According to PBE, Cd7S2Se5 [R3m] has a volume of 28.7 Å^3/atom.
At the MACE-MPA-0 (machine-learned potential) level, Mn2P2O7 [P21/c, No. 14] (-1.6% biaxial strain in the (001) plane) (remark: not the ground state) shows a volume of 11.8 Å^3/atom. As measured, unstrained Mn2P2O7 (C2/m) has a volume of 11.45 Å³/atom (diffraction).
At the PET-OMat-S (machine-learned potential) level, Pb2Ge2Se3Te3 [Cm, No. 8] (+1.5% uniaxial strain along [010]) shows a volume of 29.1 Å^3/atom.
At the PET-OMat-S (machine-learned potential) level, Ba3Ti3O8 [C2/m, No. 12] (-1% uniaxial strain along [100]) shows a volume of 14.3 Å^3/atom.
At the PBEsol level, Ba2FeNbO6 [I4/mmm, No. 139] shows a volume of 13.2 Å^3/atom.
At the Tersoff (force field) level, GeSi5 [P3m1] shows a volume of 20.4 Å^3/atom.
According to PBE+D3(BJ), TaSSe [P63mc, No. 186] has a volume of 19.7 Å^3/atom.
According to MACE-MPA-0 (machine-learned potential), TaNbAsP [Imm2] (+1.5% biaxial strain in the (001) plane) has a volume of 16.8 Å^3/atom.
According to PBEsol, Cu3V2Sb4 [P63/mmc, No. 194] (-1.5% uniaxial strain along [1-100]) has a volume of 17.8 Å^3/atom.
At the PET-OMAD-S (machine-learned potential) level, WPb2 [P6222, No. 180] shows a volume of 21.7 Å^3/atom.
According to SevenNet-l3i5 (machine-learned potential), LiBiSe3 [R-3c, No. 167] (remark: doubtful: it relaxed to a cell whose proportions differ from the given one's by over 8%) has a volume of 26.5 Å^3/atom.
According to PBEsol, Pb2ZrTaO6 [P4/mmm, No. 123] has a volume of 13.7 Å^3/atom.
According to PBE, cubic SrHfO3 [Pm-3m, No. 221] (+1.6% uniaxial strain along [110]) has a volume of 14.3 Å^3/atom.
According to r2SCAN+SOC, TiSi2O6 [C222, No. 21] has a volume of 15.6 Å^3/atom.
At the PBE level, tetragonal HfO2 (at 10 GPa) shows a volume of 10.7 Å^3/atom. Measurements on HfO2 (P21/c) at ambient pressure find a volume of 11.53 Å³/atom (diffraction).
At the PBEsol level, GaAlO3 [R3c, No. 161] (-1% uniaxial strain along [1-100]) shows a volume of 9.1 Å^3/atom.
At the SevenNet-0 (machine-learned potential) level, HfW3Mo2N6 [P-3m1, No. 164] (at 4 GPa) shows a volume of 10.4 Å^3/atom.
At the PET-OMat-S (machine-learned potential) level, Li2InSb [P4/mmm, No. 123] shows a volume of 20.5 Å^3/atom.
At the PET-MAD-S 1.6 (machine-learned potential) level, millerite (NiS) [R3m, No. 160] (-2% biaxial strain in the (0001) plane) shows a volume of 13.3 Å^3/atom. In experiments on unstrained NiS (R3m), the volume is 14.02 Å³/atom (diffraction).
At the PET-MAD-S 1.6+D3(BJ) (machine-learned potential) level, SrPbAsI [Pmm2, No. 25] shows a volume of 46.1 Å^3/atom.
According to PET-OMat-S (machine-learned potential), CdZnS2 [P-4m2, No. 115] has a volume of 23.0 Å^3/atom.
According to MACE-MPA-0 (machine-learned potential), BiRuO3 [R3m] has a volume of 13.5 Å^3/atom.
According to PBE, LiTi3O4 [Cmmm] (at 20 GPa) has a volume of 8.5 Å^3/atom.
At the SevenNet-l3i5+D3(BJ) (machine-learned potential) level, K4NaCl5 [C2/m, No. 12] (-1% biaxial strain in the (001) plane) shows a volume of 28.4 Å^3/atom.
At the PBEsol level, AgCuPdBi [F-43m, No. 216] shows a volume of 17.5 Å^3/atom.
At the PBE level, ScGaAl2N4 [Pm, No. 6] shows a volume of 11.9 Å^3/atom.
At the PBE level, InY3Al2N6 [P3m1, No. 156] shows a volume of 15.4 Å^3/atom.
According to PBE, PbVO2S [P4/mmm, No. 123] has a volume of 15.0 Å^3/atom.
At the LDA level, SnSi7 [P21/m, No. 11] (+1.6% uniaxial strain along [001]) shows a volume of 21.3 Å^3/atom.
At the PET-OMat-S (machine-learned potential) level, CdZnO2 [R3m, No. 160] (at 2 GPa) shows a volume of 14.3 Å^3/atom.
According to PBE, ZrTiV2N4 [P2/m, No. 10] (+2.4% biaxial strain in the (001) plane) (remark: doubtful) has a volume of 10.1 Å^3/atom.
According to LDA, SnGeSe4 [P-3m1] has a volume of 22.9 Å^3/atom.